First-principles data

According to r2SCAN meta-GGA, a (100)-oriented surface of Mg11Zn24GeO36 (Fmm2, no. 42) has an E_surf of 1.14 J/m^2.

At the r2SCAN meta-GGA level, 2H-CuScO2 (P63/mmc) shows a crystallographic density Dx of 4.59 g/cm³, an energy above the convex hull of competing phases of 12 meV per atom and an atomisation energy per atom of 5.99 eV per atom.

According to r2SCAN meta-GGA, Ta2Fe3Ge (P63/mmc, no. 194) has an average energy of a set of vacancies of 2.39 eV.

According to r2SCAN, with faces that a learned potential relaxed and DFT didn't, Mg3MoO6 (R3, no. 146) has a formation energy of a 5 nm nanoparticle from MLIP-relaxed slabs (no DFT relaxation) of -2.525 eV per atom.

At the HSE06+D3 level, WSe7F48 (R-3) shows a mean atomic volume of 14.7 Å³/atom.

As measured, SrGa4O7 (C2/c) has a volume of 14.11 Å³/atom (diffraction). According to r2SCAN meta-GGA, SrGa4O7 (C2/c, no. 15) has a mean atomic volume of 14.3 Å³/atom.

When CsSb2S4 (P-1) is measured, the optical gap is 2.05 eV (at an unstated temperature). According to HSE06 hybrid DFT, CsSb2S4 (P-1, no. 2) has a calculated energy band gap of 1.93 eV.

According to HSE06 hybrid DFT, BaGa2Te4 (I422, no. 97) has a magnetic moment per atom of 0.00 μB per atom.

According to r2SCAN meta-GGA, a neutral vacancy on the O sublattice in double perovskite LiLa2IrO6 (O-rich) has a formation enthalpy of 3.54 eV.

In experiments on EuTiO3 (Pm-3m), the volume is 11.91 Å³/atom (diffraction). According to r2SCAN meta-GGA, cubic EuTiO3 has a mean atomic volume of 11.9 Å³/atom.

At the r2SCAN meta-GGA level, HfZr23N12 (Pmm2, no. 25) shows a formation enthalpy of -1.38 eV per atom.

According to r2SCAN meta-GGA, Ba3Ho2O5Cl2 (I4/mmm, no. 139) (remark: 4f moments left out) has a magnetic moment per atom of 0.00 μB per atom.

At the r2SCAN meta-GGA level, a neutral vacancy on the N sublattice in Li3SrMnN3 (R-3, no. 148) shows a M_tot(with vacancy) − M_tot(pristine) of 1 Bohr magnetons.

According to r2SCAN+rVV10, Cd2AsCl2 (P21/c, no. 14) has a bulk modulus B of 40 GPa.

At the RPBE level, a (100)-oriented surface of Sc12Ni6Al (Im-3, no. 204) shows a DFT (RPBE) adsorption energy for H* of -0.93 eV.

According to the study of a molecule's splitting in DFT (r2SCAN, on a path from the gas that only a learned potential relaxed), the (11-23) surface of Ti3N2 (R-3c) (remark: on (11−23)) has an Ea(H2(g) dissociative adsorption, r2SCAN) of 0 eV.